DFT results

- B20 PdGa: MS2 volume 14.5 Å³ per atom; vs observed: volume 14.68 Å³/atom (295 K, diffraction)
- ZnO: LAK lattice constant a 3.273 Å, lattice constant c 5.279 Å; vs observed: a = 3.249, c = 5.207 Å (wurtzite, 298 K, natural zincite)
- Fe2B2O5 (space group P-1, no. 2): GGA-PBEsol calculated band gap 0.23 eV; vs observed: band gap 3.6 eV (absorption edge from diffuse reflectance)
- L21 Ni2HfAl: r2SCAN, corrected for spin-orbit coupling formation energy -0.64 eV per atom; vs observed: formation enthalpy -232.8 kJ/mol (high-temperature direct synthesis calorimetry)
- CoGa3 (space group P42/mnm): rev-vdW-DF2 formation energy -0.25 eV per atom; vs observed: formation enthalpy -118 kJ/mol (give or take 0.023, by high-temperature direct synthesis calorimetry)
- rock-salt RbCl: rev-vdW-DF2 formation energy -2.12 eV per atom; vs observed: formation enthalpy -103.4 kcal/mol, or -2.242 eV/atom (298 K)
- MgZn2-type ScFe2: vdW-DF-cx spin moment of Sc 0.32 μB, spin moment of Fe 1.55 μB
- SmPO4 (space group P21/c): PBE0 formation energy -3.16 eV per atom; vs observed: formation enthalpy -3.396 eV/atom (monazite, powder, 298.15 K, high temperature drop solution calorimetry)
- empressite (AgTe): revPBE+D3 volume 23.8 Å³ per atom; vs observed: volume 25.74 Å³/atom (diffraction)
- Sn2P2S6 (space group Pc): vdW-DF3-opt2 calculated band gap 1.68 eV
- alpha-Cr: RPBE bulk modulus 139 GPa; vs observed: bulk modulus 160 GPa (298 K)
- Cs2Hg6S7 (space group P42nm, no. 102), on the r2SCAN+rVV10 structure: G0W0@PBE calculated least direct gap 1.46 eV; vs observed: band gap 1.63 eV (single crystal, direct, undoped)
- chalcopyrite CuGaSe2 (space group I-42d): OFR2 volume 21.4 Å³ per atom; vs observed: volume 21.76 Å³/atom (293 K, diffraction)
- C16 Zr2Ni (space group I4/mcm, no. 140): PBE+D3 bulk modulus 128 GPa; vs observed: bulk modulus 119 GPa (CuAl2 type (C16), extrapolated to 0 K)
- BaGd2ZnO5 (space group Pnma, no. 62): RPBE magnetic moment 0.00 μB per atom
- B3 BeSe: rVV10 formation energy -0.77 eV per atom
- tetragonal AgInS2: r2SCAN+rVV10 volume 24.2 Å³ per atom; vs observed: volume 24.16 Å³/atom (diffraction)
- Si2ON2 (space group Cmc21, no. 36): HSE calculated band gap 6.58 eV
- monoclinic TaNi3: GGA-PBEsol lattice constant a 4.486 Å, lattice constant b 5.061 Å, lattice constant c 8.536 Å, cell angle β 100.82 degrees; vs observed: a = 4.532, b = 5.125, c = 8.632 Å (quoted cell, on the paper's own axes)
- monoclinic KClO3 (space group P21/m): r2SCAN0 calculated least direct gap 8.44 eV; vs observed: band gap 8.0 eV (reflection and photoemission yield spectra)
- PtHg2 (space group P4/mmm, no. 123): BLYP lattice constant a 4.980 Å, lattice constant c 3.039 Å; vs observed: a = 4.687, c = 2.913 Å (diffraction)
- demicheleite-(Cl) (BiSCl) (space group Pnma): r2SCAN-L formation energy -0.80 eV per atom; vs observed: formation enthalpy -208 kJ/mol (give or take 0.023, at 298 K, from decomposition pressures)
- cubic BaZrO3 (space group Pm-3m, no. 221): r2SCAN+D3 (remark: of the electrons alone, at long wavelengths) refractive index 2.12, birefringence 0.000
- Cs2ZnGe3S8 (space group P21/c, no. 14): r²SCAN (remark: it relaxed far from the starting structure) formation energy -0.86 eV per atom